We ran r2SCAN meta-GGA on Mg4Hg2STe5 [P3m1] and found that its D_calc is 6.247 g/cm3, its average distance from each atom to its closest neighbor is 2.908 angstrom, its cell length a is 4.173 angstrom, its length of lattice vector c is 20.59 angstrom and its average distance from the Hg site to its 6 nearest neighbors is 3.005 angstrom.

When TlSe-type In0.5Ga0.5Se [I4/mcm] (+1.2% biaxial strain in the (001) plane) is calculated with optPBE-vdW, the V/N is 28 Å³ per atom.

When C3H3BrO2 [Cmc21] (at 1 GPa) is calculated with r2SCAN+rVV10, the computed E_g^dir is 3.284 eV.

We ran HSE06 hybrid DFT on NbCu3Al [Cmcm] (-0.75% uniaxial strain along [001]) and found that its average DOS within approximately ±0.2 eV of the Fermi level is 0.362 states/eV per atom.

We ran rSCAN on YNiAu4 [F-43m] and found that its average DOS within approximately ±0.2 eV of the Fermi level is 0.653 states/eV per atom.

In experiments on unstrained Nb2O5 (B, C2/c), the refractive index is 2.64 (at 632.8 nm). When R-Nb2O5 (+2% biaxial strain in the (010) plane) is calculated with HSE06+BSE, the binding energy E_b of the lowest-energy direct exciton is 0.980 eV and the n_BSE(589 nm) is 2.205.

When unstrained Ni3Al (Cu3Au type, Pm-3m) is measured, the band gap is 0 eV (a metal, no gap). We ran DFT (PBEsol) on γ′-Ni3Al [Pm-3m] (-0.8% uniaxial strain along [111]) and found that its computed E_gap is 0.0 eV.

We ran PET-OMat-S (machine-learned potential) on YScSb [I4/mmm] and found that its C44 is 37.90 GPa, its Poisson's ratio (Voigt–Reuss–Hill average) is 0.252, its polycrystalline P-wave velocity is 4.704 km/s, its polycrystalline shear wave velocity is 2.708 km/s and its Debye temperature from elastic constants is 302.9 K.

When Ga4Pd3PtSr2 [P-4m2] is calculated with PET-OMat-S (machine-learned potential), the C44 is 28.88 GPa, the Poisson's ratio (Voigt–Reuss–Hill average) is 0.404, the polycrystalline P-wave velocity is 3.521 km/s, the polycrystalline shear wave velocity is 1.413 km/s and the Debye temperature from elastic constants is 173.9 K.

Measurements on SeO2 (P42/mbc) find a formation enthalpy of -0.77853 eV/atom (298 K). When SeO2 [P1] is calculated with optB88-vdW, the ΔE_f is -0.5 eV atom⁻¹.

When Hg3SnS4 [P-43m] (+2% biaxial strain in the (001) plane) is calculated with HSE06 hybrid DFT, the CBM effective mass is 0.31 mₑ.

We ran PET-MAD-S 1.6 (machine-learned potential) on HgCu2GeSe3Te [Cm] and found that its ΔE_f is -0.3 eV atom⁻¹.

When TiSrF6 [R-3m] is calculated with DFT (PBEsol), the CBM effective mass is 4.43 mₑ.

When ZrNiCoSi2 [F222] (on the lattice of CoPdZrSi2) is calculated with r2SCAN+rVV10, the total magnetic moment per atom is 0.3 Bohr magnetons per atom.

When ZrSr2O2Te2 [I4/mmm] is calculated with DFT (PBEsol) (remark: doubtful), the static dielectric constant is 35.

When unstrained Pt3V (I4/mmm) is measured, the saturation moment per atom is 0.025 μB (4.2 K, high-field magnetization to 150 kOe). When D022 Pt3V [I4/mmm] (-2.4% biaxial strain in the (001) plane) is calculated with DFT (PBEsol), the total magnetic moment per atom is 0.1 Bohr magnetons per atom.

We ran DFT (PBEsol) on Co2AgCu2In [P3m1] and found that its D_calc is 9.714 g/cm3, its average distance from each atom to its closest neighbor is 2.546 angstrom, its cell length a is 4.204 angstrom, its length of lattice vector c is 5.222 angstrom and its average Co-site bond length (first coordination sphere) is 2.692 angstrom.

When CoMn5 [P-62m] is calculated with r2SCAN+rVV10, the V/N is 10 Å³ per atom.

We ran SOGGA on GaNi8Ca3 [R3m] (at 5 GPa) and found that its average DOS within approximately ±0.4 eV of the Fermi level is 0.764 states/eV per atom.

We ran rev-vdW-DF2 on Sc2Se [P-3m1] and found that its average DOS within approximately ±0.2 eV of the Fermi level is 0.981 states/eV per atom.

When YOI [R-3m] (-1.2% biaxial strain in the (0001) plane) is calculated with r2SCAN+D3(BJ), the cell length a is 3.857 angstrom, the length of lattice vector c is 32.20 angstrom, the D_calc is 5.567 g/cm3, the average distance from each atom to its closest neighbor is 2.551 angstrom, the d_min(I–first shell) is 3.120 angstrom and the first-shell I bond distance (max.) is 3.120 angstrom.

We ran HSE06 hybrid DFT on Ag2LaO4 [I41/a] (-1.5% biaxial strain in the (001) plane) and found that its computed E_gap is 0.0 eV.

We ran GAM on C8H9NOSe [P-1] (at 1.5 GPa) and found that its harmonic mean of the directional hole effective masses is 3.649 mₑ.

In experiments on unstrained ZnSe (wurtzite, P63mc), the band gap is 2.8 eV. We ran GLLB-SC on 2H-ZnSe (+3% uniaxial strain along [11-20]) and found that its computed E_gap is 2.1 eV.